Computed values

| compound | space group | system | method | remark | low-frequency dielectric constant | experiment |
|---|---|---|---|---|---|---|
| LiHfPdGa | F4̄3m, #216 | - | PBEsol | - | 25.9 | - |
| Li₂ZnSiS₄ | I4̄2m, #121 | - | PBEsol | - | 7.5 | - |
| Rb₂K₂Na₄SeS₃ | I4mm, #107 | - | r2SCAN | - | 8.4 | - |
| GaAl₄N₅ | Imm2, #44 | - | r2SCAN | - | 8.3 | - |
| Rb₂ZnO₂ | Ibam, #72 | - | r2SCAN | - | 11.5 | - |
| Sr2ScTaO6 | R-3 | - | r2SCAN | - | 40.2 | - |
| Cs₂GaCl₅ | I4mm, #107 | - | r²SCAN+D4 | - | 4.9 | - |
| Rb₂NaNbO₄ | I4̄2m, #121 | - | PBEsol | - | 6.1 | - |
| KLaTe₂ | R3̄m, #166 | - | PBEsol | - | 13.0 | - |
| silica | C2, #5 | +0.75% uniaxial strain along [100] | r2SCAN | - | 3.3 | unstrained SiO2 (amorphous, vitreous silica): static permittivity 3.8 (293 K) |
| AgTaO3 | C2/m | +1.6% biaxial strain in the (010) plane | PBEsol | - | 14.1 | unstrained AgTaO3 (R3c): static permittivity 150 (powder, dielectric measurement at 1 MHz) |
| NaAlAsH | P6₃mc, #186 | - | PBEsol+D3(BJ)-ATM | - | 10.5 | - |
| LiGaSTe | I2₁2₁2₁, #24 | - | PBEsol | - | 9.7 | - |
| BeZn2S3 | Imm2 | - | PBEsol | - | 8.6 | - |
| dolomite-type SrMgC₂O₆ | - | - | PBEsol | - | 9.2 | - |
| Na₂Be₂SbAs | P6̄m2, #187 | 1 + 1 superlattice | LDA | doubtful | 14.2 | - |
| Mg₂Cd₃S₅ | R3m, #160 | +1.5% biaxial strain in the (0001) plane | PBEsol | - | 8.5 | - |
| BeZn₃Te₃S | Cm, #8 | - | PBEsol | - | 10.7 | - |
| Ca2MgAl6C6 | P-31m | - | PBEsol | doubtful | 23.5 | - |
| SrPtO3 | P6322 | - | PBEsol | - | 9.5 | - |
| Na₂SiSeO₆ | R3, #146 | - | PBEsol | - | 8.1 | - |
| potassium aluminate | P6₃/mmc, #194 | - | LDA | - | 9.1 | - |
| magnesium orthogermanate | Fd3̄m, #227 | +1% biaxial strain in the (001) plane | PBEsol | - | 8.8 | - |
| Y₂In₂AlN₅ | R3̄m, #166 | +3% shear strain between [0001] and [11-20] | r2SCAN | - | 38.2 | - |